Simulation summary

At the PBEsol level, TaNbN2 (P321) (-1.5% uniaxial strain along [1-100]) shows a lattice parameter along the a axis of 5.135 angstrom, a length of lattice vector c of 5.803 angstrom, a theoretical density of 11.23 g/cm3, a mean nearest-neighbor separation of 2.067 angstrom, a d_min(Nb–first shell) of 2.031 angstrom and a longest center-to-vertex distance in the Nb coordination polyhedron of 2.161 angstrom.
According to MACE-MPA-0 (machine-learned potential), CuO (P63mc) (remark: doubtful: it includes the strain energy of another functional's geometry) has a formation energy from the elements of -0.56 eV atom⁻¹. When CuO (monoclinic, C2/c) is measured, the formation enthalpy is -155 kJ/mol (298 K).
At the PBE+D3 level, MgCaAsI (Pmm2) (+0.5% biaxial strain in the (001) plane) shows an atomic volume of 35.9 Å³ per atom.
According to PBEsol, ordered SnS0.4Te0.6 (I4/mmm) has a theoretical density of 6.112 g/cm3, a mean nearest-neighbor separation of 2.906 angstrom, a lattice parameter along the a axis of 4.326 angstrom, a length of lattice vector c of 30.22 angstrom and an average Sn-site bond length (6 nearest neighbors) of 3.048 angstrom.
According to PBEsol, Al3NAsSb (P3m1) has a near-Fermi-level density of states (DOS, window half-width ≈ 0.4 eV) of 0.165 states/eV per atom.
According to HSE06@PBE, GeSi2N4 (P21/m) has a calculated lowest direct band-gap energy E_dir of 5.597 eV.
According to PET-OMAD-S (machine-learned potential), GaScO3 (R3c) has an atomic volume of 10.6 Å³ per atom.
At the HSE06@PBE level, high tridymite (SiO2) shows a calculated bandgap energy of 7.14 eV. Experimentally, SiO2 (P3121) has a band gap of 8.6 eV (XPS valence edge plus core-level electron energy loss onset).